LiMnPO4 (Pnma): calculated and measured properties

### Volume
| source | value | notes |
|---|---|---|
| PET-OMat-S (machine-learned potential) | 11.15 Å³/atom | calculated |
| r²SCAN+U | 10.76 Å³/atom | calculated |
| revPBE | 11.45 Å³/atom | calculated |
| r²SCAN+D4 | 10.58 Å³/atom | calculated |
| r²SCANh | 10.64 Å³/atom | calculated |
| PBE0 | 10.78 Å³/atom | calculated |
| PW91 | 11.01 Å³/atom | calculated |
| RPBE | 11.54 Å³/atom | calculated |
| r2SCAN | 10.7 Å³/atom | calculated |
| PBE | 11.04 Å³/atom | calculated |
| LDA | 10.12 Å³/atom | calculated |
| PBEsol | 10.6 Å³/atom | calculated |
| r²SCAN+rVV10 | 10.57 Å³/atom | calculated |
| HSE06 | 10.79 Å³/atom | calculated |
| expt. | 10.81 Å³/atom | diffraction |